DFT results

r²SCAN+D3(BJ) gives MgI2 (R-3m) an enthalpy of formation of -1.47 eV per atom. In experiments on MgI2 (P-3m1), the formation enthalpy is -364.1 kJ/mol (quoted from a thermochemical compilation).

WC predicts that Ba2CaC3N6 (C2/m) (remark: doubtful: it includes the strain energy of another functional's geometry) has an enthalpy of formation of -1.00 eV per atom.

PET-OMat-S (machine-learned potential) gives CoPtSi2 (Pmc2_1) an enthalpy of formation of -0.62 eV per atom.

MS1 predicts that BaAuSn (Imm2) (remark: doubtful: it includes the strain energy of another functional's geometry) has an enthalpy of formation of -0.82 eV per atom.

PET-MAD-S 1.6 (machine-learned potential) predicts that YSc2InN (P4/mmm) has an enthalpy of formation of -1.25 eV per atom.

r2SCAN predicts that HfRh4Zn2Ga (P4/mmm) has an enthalpy of formation of -0.81 eV per atom.

LDA gives Mg6Ga2N (Fm-3m) an enthalpy of formation of -0.33 eV per atom.

HSE06 gives ScBiO4 (P2/c) (remark: doubtful: it includes the strain energy of another functional's geometry) an enthalpy of formation of -1.98 eV per atom.